First-principles data

SG4 gives alpha-UB$_{2}$C a calculated E$_{gap}$ of 0.00 eV. Measurements on UB2C (β, rhombohedral, R-3m) find a band gap of 0 eV (a metal, no gap). HSE06 gives the (001) surface of Ta2Al in I41/amd (12.9 Å film) a calculated E$_{gap}$ of 0.00 eV. As measured, bulk Ta2Al (P42/mnm) has a band gap of 0 eV (metallic, no gap). vdW-DF2 predicts that a sheet of In$_{2}$Ga$_{2}$Se$_{3}$Te in No. 6 (3L) has a calculated E$_{gap}$ of 0.17 eV. PBEsol gives the (100) surface of TaCo4Al3 in I4/mmm (4.1 Å film) a calculated E$_{gap}$ of 0.00 eV. HISS predicts that a PdNi$_{2}$Al$_{3}$(110) slab in No. 123 (8.2 Å thick layer) has a calculated E$_{gap}$ of 0.00 eV. r2SCAN+D3(BJ)-ATM predicts that a sheet of ZrS$_{2}$Br$_{2}$ in No. 12 (1L) has a calculated E$_{gap}$ of 1.86 eV. LDA predicts that a (100) film of YMnPdSi2 (about 8 Å thick, with Cu for the outermost Mn) has a calculated E$_{gap}$ of 0.00 eV. HSE06 predicts that B2 ScCo has a calculated E$_{gap}$ of 0.00 eV. In the lab, ScCo (Pm-3m) shows a band gap of 0 eV (CsCl type, a metal, no gap). HSE06 gives a (0001) film of Pt$_{2}$Au (film thickness ~14 Å, {111}-oriented with respect to the parent cubic axes, Pd in place of the outermost Pt) a calculated E$_{gap}$ of 0.00 eV. PBEsol predicts that Cu$_{3}$BiTe$_{4}$ in No. 42 has a calculated E$_{gap}$ of 0.00 eV. HSE06 predicts that a ZnSi$_{2}$O$_{5}$(001) slab in No. 63 (4.9 Å thick layer) has a calculated E$_{gap}$ of 4.57 eV. rVV10 gives a sheet of tungsten(IV) telluride in No. 187 (2L) a calculated E$_{gap}$ of 1.00 eV. Measurements on WTe2 (Pmn21) find a band gap of 0.07 eV (nanostructure, 1 layer, micro-focus laser ARPES at 30-40 K). HLE16 predicts that InSbSnS in No. 160 (remark: doubtful: so small a gap may close between the k-points) has a calculated E$_{gap}$ of 0.02 eV. MS2 predicts that H4NF in P-43m has a calculated E$_{gap}$ of 7.12 eV. HSE12 gives CdAlAsSe in No. 160 a calculated E$_{gap}$ of 2.30 eV. HSE06 predicts that a ScRu$_{2}$P$_{2}$(100) slab in No. 139 (7.9 Å thick layer) has a calculated E$_{gap}$ of 0.00 eV. PBEsol+D3 gives a BaLaNO(11-20) slab in No. 160 (11.3 Å thick layer) a calculated E$_{gap}$ of 1.03 eV. HSE06 predicts that a Fe$_{2}$MnGeN(100) slab in No. 140 (5.1 Å thick layer) (remark: not the ground state) has a calculated E$_{gap}$ of 0.00 eV. HISS predicts that a sheet of SbSeCl in No. 12 (4L) has a calculated E$_{gap}$ of 1.85 eV. HISS gives the (110) surface of Co3Al in Fm-3m (7.9 Å film) a calculated E$_{gap}$ of 0.00 eV. r2SCAN+SOC predicts that Pt$_{5}$B$_{2}$ in No. 15 has a calculated E$_{gap}$ of 0.00 eV. BLYP predicts that an IrPtSn$_{4}$(101) slab in No. 123 (3.7 Å thick layer) has a calculated E$_{gap}$ of 0.00 eV. r2SCAN+rVV10 gives a MgLaZnIn$_{2}$(100) slab in No. 119 (9.0 Å thick layer) a calculated E$_{gap}$ of 0.00 eV. HSE06 gives an YNiP$_{2}$(100) slab in No. 119 (5.7 Å thick layer) a calculated E$_{gap}$ of 0.00 eV.